Computed values

WC predicts that diruthenium phosphide (space group #189) has a theoretical band gap of 0.0 eV. PBE+D3(BJ) gives K3Na3Bi2 (space group P-6m2) (remark: doubtful: the gap is so narrow that the bands may be crossed or inverted) a theoretical band gap of 0.0 eV. HSE06 predicts that Cs1 Cu3 S2 (space group #164) (ε = -4.5% along [1-100], all other strain components zero) has a theoretical band gap of 2.4 eV. HSE06@PBE predicts that SiO2 (space group C2/c) (-0.75% uniaxial strain along [100]) has a theoretical band gap of 7.7 eV. Experiment gives unstrained SiO2 (phase not stated) a band gap of 9.0 eV (indirect). GW (G0W0@PBE) predicts that cubic GeTiO3 has a theoretical band gap of 3.2 eV. PBE0 predicts that cubic strontium titanium trioxide (biaxially strained by +1.6% in the (001) plane, cell otherwise fixed) has a theoretical band gap of 4.0 eV. Experimentally, unstrained SrTiO3 (cubic perovskite, Pm-3m) has a band gap of 3.2 eV. PBE0@PBE gives Hf2 La1 Na1 O6 (space group #123) a theoretical band gap of 6.1 eV. optB88-vdW predicts that chalcopyrite cadmium germanium diarsenide has a theoretical band gap of 0.0 eV. Experimentally, it has a band gap of 0.57 eV. r2SCAN predicts that WMoN2 (space group Pmm2) (-1.5% uniaxial strain along [001]) has a theoretical band gap of 0.0 eV. PBE+D3(BJ) gives Ag2 I6 Li1 Sb1 (space group #83) (remark: doubtful: the gap is so narrow that the bands may be crossed or inverted) a theoretical band gap of 0.0 eV. PBEsol gives Hf1 O8 Si1 Zr2 (space group #6) a theoretical band gap of 2.7 eV. LDA predicts that h-boron nitride (space group #194) has a theoretical band gap of 3.4 eV. In the lab, BN (P63/mmc) shows a band gap of 5.96 eV (hexagonal, indirect). HSE06 gives TiSiC2 (space group P3m1) (+1% biaxial strain in the (0001) plane) a theoretical band gap of 2.0 eV. PBE gives Ge1 O4 Si1 (space group #109) a theoretical band gap of 3.0 eV. PBE predicts that Fe1 Mn2 Te3 (space group #155) (biaxially strained by -2.25% in the (0001) plane, cell otherwise fixed) has a theoretical band gap of 0.0 eV. mBJ gives Hf1 O6 Pb2 Zr1 (space group #123) (using the Pb2HfTiO6 cell parameters) a theoretical band gap of 3.4 eV.